Calculated properties

According to GGA-PBEsol, ramsdellite manganese(IV) oxide (space group Pnma, orthorhombic) (remark: not the ground state) has a unit-cell edge length a of 8.954 Å, a lattice parameter b of 2.840 Å, a lattice parameter c of 4.643 Å, a density ρ of 4.890 g/cm3, an average nearest-neighbor distance of 1.881 Å and a shortest interatomic contact of 1.876 Å. Measurements on it find a = 9.32, b = 2.85, c = 4.46 Å (diffraction, on the paper's own axes) and a density of 4.87 g/cm³ (ramsdellite, X-ray density). According to GGA-PBEsol, monoclinic Li5 Nb1 O5 (space group C2/m, monoclinic) has a unit-cell edge length a of 9.646 Å, a lattice parameter b of 4.006 Å and a lattice parameter c of 5.777 Å. At the GGA-PBEsol level, zincblende gallium(III) arsenide (space group F-43m, cubic) shows a unit-cell edge length a of 5.661 Å. In experiments on GaAs (F-43m), a = 5.65 Å (zincblende, 298 K). According to GGA-PBE, the Sn(Sb) defect (6-fold site) in trigonal Ge1 Sb4 Te4 (space group P-3m1, trigonal) (on 1 of 16 sublattice sites) has a unit-cell edge length a of 4.316 Å, a lattice parameter c of 17.64 Å, an average distance from the impurity site to the 6 nearest atoms of 3.151 Å and a volume change per atom of -0.336 %. According to GGA-PBE, ferroelectric LN (space group R3c, rhombohedral) has a unit-cell edge length a of 5.183 Å, a lattice parameter c of 14.00 Å, a density ρ of 4.524 g/cm3, an average nearest-neighbor distance of 1.923 Å and a shortest interatomic contact of 1.884 Å. Experiment gives it a = 5.148, c = 13.863 Å (single crystal, congruent composition) and a density of 4.64 g/cm³ (trigonal 3m, single crystal). At the GGA-PBE level, orthorhombic Ni1 Pt1 Si2 (space group Pmn2_1, orthorhombic) shows a unit-cell edge length a of 3.506 Å, a lattice parameter b of 5.418 Å, a lattice parameter c of 5.868 Å, a density ρ of 9.235 g/cm3, an average nearest-neighbor distance of 2.369 Å and a shortest interatomic contact of 2.366 Å. According to r2SCAN+rVV10, hexagonal Mo1 Nb1 Se2 Te2 (space group P-6m2, hexagonal) has a unit-cell edge length a of 3.511 Å and a lattice parameter c of 13.36 Å. At the r²SCAN level, Sb substituting for Ge in Ca3GeO (space group Imma) (1 in 6) shows a unit-cell edge length a of 6.663 Å, a lattice parameter b of 9.444 Å, a lattice parameter c of 6.676 Å, an average distance from the impurity site to the 12 nearest atoms of 3.391 Å and a volume change per atom of 0.713 %. At the GGA-PBEsol level, the Li(Mg) defect in tetragonal Mg1 P1 Pd5 (space group P4/mmm, tetragonal) (on 1 of 4 sublattice sites) shows a unit-cell edge length a of 3.881 Å, a lattice parameter c of 6.836 Å, an average distance from the impurity site to the 12 nearest atoms of 2.774 Å and a volume change per atom of -0.586 %. At the PBE+D3(BJ) level, β-zirconium chloronitride shows a unit-cell edge length a of 3.602 Å and a lattice parameter c of 27.52 Å. Measurements on ZrNCl (R-3m) find a = 3.604, c = 27.672 Å (diffraction). At the GGA-PBEsol level, the Ga(Si) defect (site 1 of 2) in tetragonal Hf1 O8 Si2 Sn1 (space group I-4m2, tetragonal) (on 1 of 6 sublattice sites) shows a unit-cell edge length a of 6.541 Å, a lattice parameter c of 6.120 Å, an average distance from the impurity site to the 4 nearest atoms of 1.808 Å and a volume change per atom of 1.749 %. At the GGA-PBEsol level, Hf substituting for Zr in rutile-type ZrO2 (space group P42/mnm) (1 in 8) shows a unit-cell edge length a of 4.848 Å, a lattice parameter c of 3.237 Å, an average distance from the impurity site to the 6 nearest atoms of 2.086 Å and a volume change per atom of -0.243 %. At the PBE+D3(BJ) level, NbSSe (space group P-6m2) shows a unit-cell edge length a of 3.360 Å and a lattice parameter c of 12.22 Å. At the GGA-PBE level, rhombohedral barium titanium oxide (space group R3m, rhombohedral) shows a unit-cell edge length a of 5.749 Å, a lattice parameter c of 7.097 Å, a density ρ of 5.719 g/cm3, an average nearest-neighbor distance of 2.058 Å and an average distance between Ti and its 3 nearest neighbours of 1.872 Å. Measurements on it find a = 5.655, c = 6.953 Å (diffraction). Measurements on BaTiO3 (tetragonal, P4mm) find a density of 6.02 g/cm³ (calculated from crystal structure). At the GGA-PBE level, monoclinic ordered Ga0.5Al1.5BN3 (space group Cm, monoclinic) shows a unit-cell edge length a of 11.08 Å, a lattice parameter b of 2.926 Å, a lattice parameter c of 7.536 Å, a density ρ of 3.539 g/cm3, an average nearest-neighbor distance of 1.698 Å and a β (conventional cell) of 100.1 degrees. At the GGA-PBEsol level, GeSi3 (space group R3m) shows a unit-cell edge length a of 3.879 Å and a lattice parameter c of 19.00 Å. At the GGA-PBEsol level, Au substituting for Zn in MgZnO2 (space group R-3m) (under -1.5% of biaxial strain in the (0001) plane ({111} on the underlying cubic axes), 12.5% Au) shows a unit-cell edge length a of 2.963 Å, a lattice parameter c of 15.05 Å, an average distance from the impurity site to the 6 nearest atoms of 2.281 Å and a volume change per atom of 2.022 %. According to GGA-PBE, hexagonal B1 Be1 Ti1 (space group P-6m2, hexagonal) has a unit-cell edge length a of 3.275 Å, a lattice parameter c of 3.152 Å, a density ρ of 3.838 g/cm3, an average nearest-neighbor distance of 2.081 Å and a shortest interatomic contact of 1.891 Å. At the PBE+D3(BJ) level, the Se(Cl) defect (site 6 of 6) in monoclinic ordered IrCl1.5Br1.5 (space group Pm, monoclinic) (on 1 of 12 sublattice sites) shows a unit-cell edge length a of 6.194 Å, a lattice parameter b of 6.345 Å, a lattice parameter c of 10.73 Å, an average distance from the impurity site to the 2 nearest atoms of 2.385 Å and a volume change per atom of -0.006 %. According to GGA-PBEsol, a (010)-oriented film of InI (indium monoiodide) (ca. 12 Å thick) has a unit-cell edge length a of 4.690 Å, a lattice parameter b of 4.744 Å, an average nearest-neighbor distance of 3.191 Å and an out-of-plane distance between the outermost atoms of 9.875 Å. At the r²SCAN level, the As(P) defect in rhombohedral InP3 (indium triphosphide) (space group R-3m, rhombohedral) (with 4.17% arsenic) shows a unit-cell edge length a of 7.498 Å, a lattice parameter c of 10.11 Å, an average distance from the impurity site to the 2 nearest atoms of 2.323 Å and a volume change per atom of 0.555 %. According to GGA-PBEsol, Cd3Hg2Te5 (space group I-4m2) has a unit-cell edge length a of 4.620 Å, a lattice parameter c of 32.38 Å, a density ρ of 6.615 g/cm3, an average nearest-neighbor distance of 2.819 Å and a shortest interatomic contact of 2.816 Å. At the GGA-PBE level, Ga substituting for Pt (next to 1 Ge, 2 Ir, 2 Pt and 5 Si) in IrPt3GeSi3 (space group Pm) (8.33% Ga) shows a unit-cell edge length a of 5.640 Å, a lattice parameter b of 3.655 Å, a lattice parameter c of 6.052 Å, an average distance from the impurity site to the 10 nearest atoms of 2.736 Å and a volume change per atom of 0.902 %. At the PBE+D3(BJ) level, rhombohedral ordered In0.5Ga0.5S (space group R3m, rhombohedral) shows a unit-cell edge length a of 3.723 Å and a lattice parameter c of 23.63 Å. At the GGA-PBEsol level, the Ga(Si) defect (next to 4 C) in tetragonal ordered Si1.5Ge0.5C (space group I-4m2, tetragonal) (on 1 of 15 sublattice sites) shows a unit-cell edge length a of 3.257 Å, a lattice parameter c of 14.97 Å, an average distance from the impurity site to the 4 nearest atoms of 2.065 Å and a volume change per atom of 1.034 %. According to GGA-PBE, rhombohedral C2 Ti1 V1 (space group R-3m, rhombohedral) has a unit-cell edge length a of 2.996 Å, a lattice parameter c of 14.72 Å, a density ρ of 5.349 g/cm3, an average nearest-neighbor distance of 2.108 Å and a shortest interatomic contact of 2.095 Å. At the GGA-PBE level, monoclinic Al1 As3 Ga2 (space group Pm, monoclinic) shows a unit-cell edge length a of 7.053 Å, a lattice parameter b of 4.073 Å and a lattice parameter c of 9.962 Å. According to GGA-PBEsol, the Sn(Bi) defect (site 2 of 3) in trigonal platinum dibismuthide (space group P31m, trigonal) (on 1 of 18 sublattice sites) has a unit-cell edge length a of 6.583 Å, a lattice parameter c of 6.086 Å, an average distance from the impurity site to the 3 nearest atoms of 2.733 Å and a volume change per atom of -0.435 %. At the GGA-PBE level, the Hf(Zr) defect in tetragonal Nb1 O4 Zr1 (space group P-4m2, tetragonal) (on 1 of 4 sublattice sites) shows a unit-cell edge length a of 3.590 Å, a lattice parameter c of 5.166 Å, an average distance from the impurity site to the 4 nearest atoms of 2.055 Å and a volume change per atom of -0.350 %. At the GGA-PBEsol level, scheelite-type zirconium orthosilicate shows a unit-cell edge length a of 4.740 Å, a lattice parameter c of 10.45 Å, a density ρ of 5.185 g/cm3, an average nearest-neighbor distance of 1.745 Å and a shortest interatomic contact of 1.668 Å. Experimentally, ZrSiO4 (I41/a) has a = 4.738, c = 10.506 Å and a density of 5.19 g/cm³ (scheelite type). According to GGA-PBEsol, the Bi(Pb) defect in rhombohedral Cd1 Pb1 S2 (space group R-3m, rhombohedral) (on 1 of 7 sublattice sites) has a unit-cell edge length a of 3.997 Å, a lattice parameter c of 19.56 Å, an average distance from the impurity site to the 6 nearest atoms of 2.848 Å and a volume change per atom of -0.068 %. At the GGA-PBEsol level, P substituting for Sn (site 1 of 2) in Sn (space group P63/mmc) (12.5% P) shows a unit-cell edge length a of 4.593 Å, a lattice parameter c of 14.30 Å, an average distance from the impurity site to the 4 nearest atoms of 2.649 Å and a volume change per atom of -6.215 %.